| Formula | Symmetry | Case | experimental value | Functional | Remark | Result |
|---|---|---|---|---|---|---|
| monoclinic sodium tetrachlorobismuthate | C2/m, No. 12 | 2D sheet, 1 layer | - | DFT-r2SCAN | - | IP 7.88 eV |
| SiGe | Pmma | (100) surface, 7.9 Å film, hydrogen-capped | - | HSE06@PBE | - | IP 4.96 eV |
| trigonal Mg2CdZnTe4 | P3m1, No. 156 | - | - | DFT-PBE | - | calculated maximum gap around the Fermi energy 1.112 eV; calculated highest occupied to lowest unoccupied eigenvalue gap 1.112 eV |
| cubic zirconium silicate(110) surface | F-43m, No. 216 | 5.8 Å film | - | SevenNet-l3i5 (machine-learned potential) | - | surface energy σ 1.30 J m⁻² |
| 1T-rhodium ditelluride(10-10) surface | - | 10.2 Å film | - | DFT-PBEsol | - | work function Φ 4.75 eV |
| trigonal InGaN2(11-20) surface | P3m1, No. 156 | 8.4 Å film | In0.5Ga0.5N (alloy, wurtzite, P63mc): band gap = 1.75 eV (film, 295 K, optical absorption) | DFT-PBEsol | - | calculated band gap E_g 0.75 eV |
| trigonal C2Si(11-20) surface | P3m1, No. 156 | 7.4 Å film | - | MACE-MPA-0 (machine-learned potential) | - | surface energy σ 1.28 J m⁻² |
| tetragonal Sn2GeSiO8 | I-4, No. 82 | neutral Si_Sn center (4-fold site), 24-atom cell | - | r2SCAN+D3(BJ) | - | calculated maximum gap around the Fermi energy 1.935 eV; calculated highest occupied to lowest unoccupied eigenvalue gap 1.935 eV |
| rhombohedral Pb5S4Se | R-3m, No. 166 | - | - | DFT-PBEsol | - | formation energy -0.55 eV per atom |
| HfVO4 | Cmmm | (010) surface, 6.7 Å film | - | revPBE | doubtful | magnetic moment 0.17 Bohr magnetons per atom |
| Sc4Al3Ru | Im-3m | - | - | DFT-PBEsol | - | formation energy -0.50 eV per atom |
| rutile SnO2 | P42/mnm | N substituting for O, under +3% of biaxial strain in the (001) plane, 12.5% N | - | DFT-PBEsol | - | net spin magnetization integrated over the cell 1 μB; highest spin magnetic moment among all atomic sites 0.771 μB |
| tetragonal La2ScTiO6 | I4/m, No. 87 | - | - | DFT-PBEsol | - | magnetic moment 0.00 Bohr magnetons per atom |
| tetragonal WMoB2 | I-4m2, No. 119 | - | - | MACE-MPA-0 (machine-learned potential) | - | c44 246.8 GPa |
| MgCd2ZnCo2O6 | Cm | - | - | DFT-PBE | - | near-E_F spin polarization -85.88 %; highest spin magnetic moment among all atomic sites 2.437 μB; mixing energy relative to MgCd2Zn3O6 and MgCd2Co3O6 in the Cm structure 6.544 meV atom⁻¹ |
| pyrite-type iridium oxide(001) surface | - | 4.9 Å film | - | DFT-PBEsol | - | work function Φ 5.48 eV |
| trigonal HfZrNbN3 | P3m1, No. 156 | - | - | DFT-PBE | - | mean atomic volume 11.6 A^3/atom |
| rock-salt strontium selenide(110) surface | - | 11.0 Å film | - | SevenNet-l3i5 (machine-learned potential) | - | surface energy σ 0.71 J m⁻² |
| cubic HfW(110) surface | Pm-3m, No. 221 | 11.6 Å film | - | DFT-PBEsol | - | N(E) within ~0.2 eV of E_F 1.365 states/eV per atom |
| SnPbSeTe | P4/nmm | (100) surface, 4.4 Å film | - | DFT (LDA) | - | surface energy σ 0.37 J m⁻² |
| tetragonal LaCu2Si2 | I4/mmm, No. 139 | - | - | DFT-PBEsol | - | formation energy -0.64 eV per atom |
| trigonal In2Ga2SSe3 | P3m1, No. 156 | - | - | MS2 | - | calculated maximum gap around the Fermi energy 0.886 eV; calculated highest occupied to lowest unoccupied eigenvalue gap 0.886 eV |
| monoclinic Al3GaAs3Sb | Pm, No. 6 | - | - | DFT-PBEsol | doubtful | electron band mass 0.12 m₀ |
| monoclinic BiSbTe3 | P2/m, No. 10 | 2D sheet, 2 layers | - | PBE+D3 | - | electron band mass 0.09 m₀ |